Relaxed structures from a DFT study of Mn on Ge's site in GeSe (Pnma)

They can include metastable forms and reference structures, such as a clean host or a free molecule. Learned potentials proposed many of the starting structures, and made any amorphous part.

A periodic cell (23 Ge, 1 Mn and 24 Se atoms, charge -3, net moment 4 μB), relaxed in DD-RSH-CAM:
48
Lattice="0 -3.7969 -9.0978 0 -11.3908 0 -10.9665 0 -4.5489" pbc="T T T"
Ge -9.772 -6.6 -13.052
Mn -9.558 -14.19 -13.018
Se -9.29 -12.204 -11.369
Se -9.381 -8.53 -11.404
Se -9.402 -4.79 -11.348
Ge -6.799 -12.281 -10.756
Ge -6.86 -8.472 -10.797
Ge -6.891 -4.702 -10.704
Se -3.99 -4.745 -9.208
Se -3.791 -12.403 -9.121
Se -7.184 -10.351 -9.091
Se -3.895 -8.577 -9.144
Se -7.333 -2.775 -9.072
Se -7.251 -6.643 -9.045
Ge -9.712 -10.401 -8.727
Ge -9.773 -6.658 -8.596
Ge -9.832 -2.816 -8.555
Ge -4.21 -10.527 -7.535
Ge -4.325 -2.89 -7.526
Ge -4.172 -6.619 -7.421
Se -9.314 -12.237 -6.969
Se -9.38 -8.579 -6.943
Se -9.417 -4.718 -6.898
Se -1.798 -10.482 -6.78
Se -1.728 -6.677 -6.784
Se -1.843 -2.923 -6.764
Ge -6.89 -4.628 -6.29
Ge -6.305 -12.233 -5.955
Ge -5.999 -8.437 -6.006
Ge -1.493 -12.424 -5.151
Ge -1.496 -8.544 -5.14
Ge -1.517 -4.753 -4.904
Se -4.035 -4.872 -4.674
Se -7.115 -6.53 -4.576
Se -7.24 -2.793 -4.563
Se -7.01 -10.368 -4.478
Se -3.987 -12.373 -4.42
Se -3.962 -8.653 -4.427
Ge -9.599 -6.642 -4.01
Ge -4.227 -3.022 -2.873
Ge -4.255 -6.676 -2.847
Se -1.59 -10.531 -2.447
Se -1.799 -6.694 -2.375
Se -1.79 -2.953 -2.441
Ge -4.166 -10.688 -2.348
Ge -0.494 -8.907 -0.9
Ge -1.427 -4.788 -0.783
Ge -0.317 -0.534 -0.836

A periodic cell (23 Ge, 1 Mn and 24 Se atoms, charge +3, net moment 2 μB), relaxed in DD-RSH-CAM:
48
Lattice="0 -3.7969 -9.0978 0 -11.3908 0 -10.9665 0 -4.5489" pbc="T T T"
Se -9.516 -12.251 -11.715
Se -9.519 -4.699 -11.667
Se -9.373 -8.469 -11.563
Ge -7.125 -12.262 -10.977
Ge -7.071 -4.646 -10.958
Ge -6.929 -8.448 -10.913
Ge -1.466 -12.386 -9.444
Ge -1.38 -8.6 -9.433
Ge -1.453 -4.834 -9.412
Se -7.237 -10.373 -9.268
Se -7.346 -2.746 -9.278
Se -7.208 -6.538 -9.247
Se -3.96 -12.408 -9.138
Se -3.922 -8.61 -9.137
Se -3.965 -4.809 -9.132
Ge -9.623 -10.409 -8.453
Ge -9.619 -6.602 -8.465
Ge -9.714 -2.792 -8.372
Ge -4.365 -10.502 -7.485
Ge -4.396 -6.729 -7.488
Ge -4.357 -2.916 -7.458
Se -1.874 -10.474 -6.826
Se -9.113 -8.547 -6.77
Se -1.898 -6.677 -6.8
Se -9.071 -4.712 -6.821
Se -1.869 -2.883 -6.816
Se -9.054 -12.223 -6.746
Ge -6.585 -8.485 -6.155
Ge -6.518 -12.27 -6.146
Ge -6.569 -4.673 -6.136
Ge -1.276 -12.362 -5.216
Ge -1.306 -8.568 -5.203
Ge -1.289 -4.764 -5.207
Se -6.86 -10.377 -4.53
Se -7.039 -6.592 -4.489
Se -7.003 -2.786 -4.478
Se -3.683 -12.434 -4.393
Mn -9.455 -10.403 -4.429
Se -3.689 -8.632 -4.378
Se -3.694 -4.84 -4.383
Ge -9.571 -6.508 -4.2
Ge -9.548 -2.83 -4.192
Ge -4.018 -10.542 -2.716
Ge -4.006 -6.732 -2.715
Ge -4.017 -2.938 -2.728
Se -1.553 -10.526 -2.032
Se -1.558 -6.713 -2.044
Se -1.563 -2.912 -2.042

A periodic cell (23 Ge, 1 Mn and 24 Se atoms, charge +3, net moment 4 μB), relaxed in DD-RSH-CAM:
48
Lattice="0 -3.7969 -9.0978 0 -11.3908 0 -10.9665 0 -4.5489" pbc="T T T"
Se -9.5 -12.244 -11.69
Se -9.5 -4.71 -11.657
Se -9.362 -8.47 -11.576
Ge -7.122 -12.26 -10.971
Ge -7.062 -4.661 -10.952
Ge -6.936 -8.461 -10.918
Ge -1.398 -12.4 -9.434
Ge -1.376 -8.602 -9.433
Ge -1.415 -4.846 -9.427
Se -7.251 -10.38 -9.277
Se -7.343 -2.748 -9.289
Se -7.207 -6.56 -9.249
Se -3.912 -12.419 -9.114
Se -3.914 -8.62 -9.121
Se -3.933 -4.825 -9.123
Ge -9.658 -10.42 -8.469
Ge -9.627 -6.618 -8.46
Ge -9.714 -2.802 -8.374
Ge -4.384 -10.516 -7.492
Ge -4.405 -6.728 -7.484
Ge -4.38 -2.917 -7.47
Se -9.071 -12.23 -6.756
Se -1.921 -10.454 -6.804
Se -9.135 -8.571 -6.778
Se -1.917 -6.657 -6.8
Se -9.07 -4.723 -6.839
Se -1.919 -2.865 -6.81
Ge -6.538 -12.273 -6.171
Ge -6.587 -8.494 -6.177
Ge -6.579 -4.676 -6.149
Ge -1.272 -12.349 -5.227
Ge -1.274 -8.549 -5.22
Ge -1.272 -4.747 -5.223
Se -6.83 -10.374 -4.542
Se -7.028 -6.588 -4.501
Se -7.021 -2.772 -4.509
Se -3.672 -12.412 -4.366
Mn -9.426 -10.395 -4.396
Se -3.654 -8.605 -4.352
Se -3.671 -4.826 -4.366
Ge -9.564 -6.523 -4.198
Ge -9.577 -2.817 -4.193
Ge -4.013 -10.518 -2.709
Ge -4.016 -6.717 -2.712
Ge -4.027 -2.927 -2.734
Se -1.574 -10.535 -2.03
Se -1.591 -6.709 -2.019
Se -1.602 -2.921 -2.034

A periodic cell (23 Ge, 1 Mn and 24 Se atoms, charge +5), relaxed in DD-RSH-CAM:
48
Lattice="0 -3.7969 -9.0978 0 -11.3908 0 -10.9665 0 -4.5489" pbc="T T T"
Se -9.732 -12.572 -12.361
Se -9.79 -4.639 -12.268
Se -9.802 -8.571 -12.052
Ge -7.33 -12.425 -11.25
Ge -7.315 -8.586 -11.241
Ge -7.336 -4.759 -11.198
Se -7.4 -10.478 -9.564
Se -7.391 -6.676 -9.543
Se -7.55 -2.857 -9.508
Se -4.207 -12.381 -9.305
Se -4.126 -8.511 -9.261
Se -4.15 -4.733 -9.254
Ge -1.543 -12.351 -8.952
Ge -1.571 -8.587 -9.028
Ge -1.544 -4.793 -8.956
Ge -9.616 -10.406 -8.457
Ge -9.656 -6.677 -8.445
Ge -9.768 -2.847 -8.367
Ge -4.666 -10.445 -7.662
Ge -4.618 -6.611 -7.606
Ge -4.663 -2.823 -7.611
Se -8.858 -4.772 -6.892
Se -8.802 -12.234 -6.763
Se -2.24 -10.411 -6.77
Se -8.755 -8.616 -6.822
Se -2.168 -6.607 -6.762
Se -2.246 -2.812 -6.734
Ge -6.388 -4.761 -6.097
Ge -6.296 -12.349 -6.021
Ge -6.235 -8.592 -6.014
Ge -1.397 -12.319 -5.244
Ge -1.369 -8.53 -5.241
Ge -1.373 -4.697 -5.209
Mn -9.31 -10.479 -4.958
Ge -9.379 -6.644 -4.692
Ge -9.433 -2.871 -4.625
Se -6.893 -10.456 -4.443
Se -6.834 -6.638 -4.423
Se -6.909 -2.888 -4.414
Se -3.599 -12.263 -4.064
Se -3.59 -8.533 -4.087
Se -3.609 -4.694 -4.092
Ge -3.445 -10.368 -2.351
Ge -3.665 -6.595 -2.413
Ge -3.653 -2.799 -2.4
Se -1.218 -6.64 -1.649
Se -1.189 -2.857 -1.592
Se -0.99 -10.479 -1.512

A periodic cell (23 Ge, 1 Mn and 24 Se atoms, charge +5, net moment 4 μB), relaxed in DD-RSH-CAM:
48
Lattice="0 -3.7969 -9.0978 0 -11.3908 0 -10.9665 0 -4.5489" pbc="T T T"
Se -9.854 -12.297 -12.143
Se -9.725 -8.551 -12.053
Se -9.853 -4.796 -12.099
Ge -7.478 -12.389 -11.293
Ge -7.23 -8.571 -11.267
Ge -7.38 -4.776 -11.272
Se -7.321 -10.5 -9.612
Se -7.315 -6.66 -9.578
Se -7.484 -2.856 -9.6
Se -4.142 -12.346 -9.247
Se -4.076 -8.534 -9.233
Se -4.133 -4.752 -9.23
Ge -1.596 -12.358 -8.993
Ge -1.541 -8.578 -8.964
Ge -1.586 -4.758 -8.983
Ge -9.567 -10.441 -8.513
Ge -9.591 -6.671 -8.492
Ge -9.685 -2.827 -8.404
Ge -4.637 -10.431 -7.607
Ge -4.645 -6.633 -7.581
Ge -4.612 -2.824 -7.569
Se -8.764 -12.303 -6.887
Se -8.789 -8.609 -6.912
Se -8.833 -4.772 -6.915
Se -2.158 -2.831 -6.756
Se -2.211 -10.43 -6.731
Se -2.2 -6.601 -6.736
Ge -6.321 -8.602 -6.065
Ge -6.393 -4.767 -6.087
Ge -6.298 -12.31 -6.03
Ge -1.322 -12.337 -5.208
Ge -1.355 -8.522 -5.233
Ge -1.341 -4.728 -5.207
Mn -9.416 -10.47 -4.813
Ge -9.435 -6.609 -4.663
Ge -9.428 -2.862 -4.616
Se -6.907 -6.673 -4.453
Se -6.755 -10.42 -4.394
Se -6.897 -2.856 -4.428
Se -3.571 -12.35 -4.115
Se -3.576 -8.516 -4.094
Se -3.603 -4.708 -4.085
Ge -3.671 -10.429 -2.427
Ge -3.656 -6.598 -2.434
Ge -3.647 -2.811 -2.4
Se -1.2 -10.449 -1.588
Se -1.229 -6.657 -1.593
Se -1.191 -2.86 -1.564

A periodic cell (23 Ge, 1 Mn and 24 Se atoms, charge -3), relaxed in DD-RSH-CAM with forces of up to 0.11 eV/Å left:
48
Lattice="0 -3.7969 -9.0978 0 -11.3908 0 -10.9665 0 -4.5489" pbc="T T T"
Ge -10.108 -10.404 -12.983
Ge -9.775 -6.612 -12.93
Mn -10.381 -14.382 -12.54
Se -9.549 -12.272 -11.356
Se -9.261 -8.456 -11.256
Se -9.326 -4.813 -11.205
Ge -7.029 -12.273 -11.09
Ge -6.827 -4.662 -10.941
Ge -6.763 -8.45 -10.819
Se -7.078 -2.749 -9.295
Se -7.078 -10.437 -9.246
Se -3.668 -8.553 -9.063
Se -6.994 -6.554 -9.105
Se -3.184 -12.419 -9.037
Se -3.303 -4.656 -9.04
Ge -9.515 -6.579 -8.867
Ge -9.565 -10.403 -8.778
Ge -9.539 -2.799 -8.764
Ge -3.917 -10.566 -7.467
Ge -3.91 -6.567 -7.422
Ge -3.86 -2.839 -7.376
Se -9.32 -12.317 -7.077
Se -9.371 -8.526 -7.067
Se -9.347 -4.68 -7.05
Se -1.556 -10.436 -6.617
Se -1.569 -6.643 -6.609
Se -1.494 -2.937 -6.488
Ge -6.968 -4.754 -6.25
Ge -7.009 -12.134 -6.086
Ge -7.095 -8.663 -6.102
Ge -1.297 -12.355 -4.858
Ge -1.398 -8.51 -4.911
Se -3.848 -12.349 -4.563
Se -7.547 -6.634 -4.629
Se -3.979 -4.779 -4.616
Ge -1.445 -4.827 -4.591
Se -7.326 -2.8 -4.59
Se -7.956 -10.461 -4.462
Se -3.907 -8.608 -4.536
Ge -4.217 -6.685 -2.878
Ge -4.16 -2.886 -2.89
Ge -4.005 -10.506 -2.768
Se -1.499 -10.361 -2.456
Se -1.774 -6.662 -2.378
Se -1.689 -2.85 -2.443
Ge -1.289 -4.747 -0.822
Ge -0.804 -0.435 -0.549
Ge -0.62 -8.932 -0.269

A periodic cell (23 Ge, 1 Mn and 24 Se atoms, charge -3, net moment 4 μB), relaxed in DD-RSH-CAM with forces of up to 0.12 eV/Å left:
48
Lattice="0 -3.7969 -9.0978 0 -11.3908 0 -10.9665 0 -4.5489" pbc="T T T"
Ge -9.735 -6.623 -13.015
Ge -9.844 -10.387 -12.95
Mn -10.163 -14.188 -12.731
Se -9.347 -12.182 -11.289
Se -9.243 -8.484 -11.342
Se -9.323 -4.818 -11.303
Ge -6.788 -12.259 -10.878
Ge -6.824 -4.69 -10.907
Ge -6.713 -8.474 -10.817
Se -7.072 -2.795 -9.193
Se -7.013 -10.38 -9.113
Se -3.712 -8.599 -9.079
Se -7.009 -6.575 -9.125
Se -3.502 -12.458 -8.989
Se -3.51 -4.665 -8.979
Ge -9.534 -10.389 -8.7
Ge -9.535 -6.595 -8.734
Ge -9.565 -2.777 -8.702
Ge -3.968 -10.546 -7.37
Ge -3.947 -6.639 -7.388
Ge -4.008 -2.836 -7.227
Se -9.302 -12.293 -7.005
Se -9.31 -8.473 -6.99
Se -9.311 -4.678 -7.003
Se -1.542 -10.483 -6.71
Se -1.577 -6.658 -6.637
Se -1.591 -2.945 -6.493
Ge -6.874 -12.183 -6.21
Ge -6.893 -8.517 -6.218
Ge -6.879 -4.696 -6.244
Ge -1.377 -8.551 -4.992
Ge -1.343 -12.372 -4.943
Se -4.038 -4.839 -4.674
Se -3.882 -12.337 -4.6
Se -7.573 -10.376 -4.604
Se -7.336 -6.587 -4.589
Ge -1.496 -4.805 -4.566
Se -7.255 -2.77 -4.584
Se -3.898 -8.624 -4.542
Ge -4.255 -2.926 -2.964
Ge -4.242 -6.699 -2.87
Ge -4.168 -10.471 -2.775
Se -1.633 -10.44 -2.404
Se -1.769 -6.683 -2.411
Se -1.806 -2.926 -2.445
Ge -1.333 -4.788 -0.798
Ge -1.024 -8.867 -0.519
Ge -1.056 -0.571 -0.512

A periodic cell (24 Ge and 24 Se atoms), relaxed in DD-RSH-CAM with forces of up to 0.11 eV/Å left:
48
Lattice="0 -3.7969 -9.0978 0 -11.3908 0 -10.9665 0 -4.5489" pbc="T T T"
Se -9.3 -12.316 -11.443
Se -9.294 -8.528 -11.444
Se -9.305 -4.726 -11.44
Ge -6.82 -12.291 -10.845
Ge -6.811 -8.487 -10.841
Ge -6.818 -4.689 -10.849
Ge -1.316 -12.386 -9.626
Ge -1.306 -8.587 -9.623
Ge -1.301 -4.787 -9.625
Se -7.147 -10.4 -9.165
Se -7.15 -6.593 -9.165
Se -7.159 -2.805 -9.165
Se -3.784 -12.411 -9.041
Se -3.779 -8.616 -9.046
Se -3.773 -4.817 -9.042
Ge -9.612 -10.411 -8.571
Ge -9.608 -6.635 -8.56
Ge -9.621 -2.837 -8.56
Ge -4.134 -10.521 -7.366
Ge -4.122 -6.726 -7.368
Ge -4.125 -2.93 -7.365
Se -9.284 -12.31 -6.894
Se -9.241 -8.522 -6.881
Se -9.252 -4.734 -6.887
Se -1.652 -10.488 -6.755
Se -1.641 -6.697 -6.758
Se -1.641 -2.899 -6.756
Ge -6.791 -12.291 -6.266
Ge -6.77 -4.686 -6.252
Ge -6.758 -8.489 -6.24
Ge -1.294 -12.384 -5.08
Ge -1.32 -8.588 -5.073
Ge -1.298 -4.795 -5.077
Se -7.155 -10.41 -4.589
Se -7.141 -6.594 -4.58
Se -7.154 -2.799 -4.584
Se -3.77 -12.411 -4.499
Se -3.794 -8.629 -4.506
Se -3.777 -4.815 -4.498
Ge -9.638 -10.422 -4.025
Ge -9.622 -6.629 -4.034
Ge -9.636 -2.834 -4.024
Ge -4.135 -10.523 -2.823
Ge -4.139 -6.733 -2.829
Ge -4.129 -2.924 -2.818
Se -1.655 -10.491 -2.212
Se -1.655 -6.689 -2.211
Se -1.649 -2.901 -2.213
